KCuCl3 (P21/c): calculated and measured properties

Volume: lab: 24.06 Å³/atom (diffraction) | calculated: DFT-PBE 28.68 Å³/atom
Density: lab: 2.86 g/cm³ (monoclinic) | calculated: DFT-PBE 2.42 g/cm³
Formation energy: lab: -667 kJ/mol, or -1.38 eV/atom (formation enthalpy, single crystal, 298.15 K) | calculated: DFT-PBE -1.149 eV/atom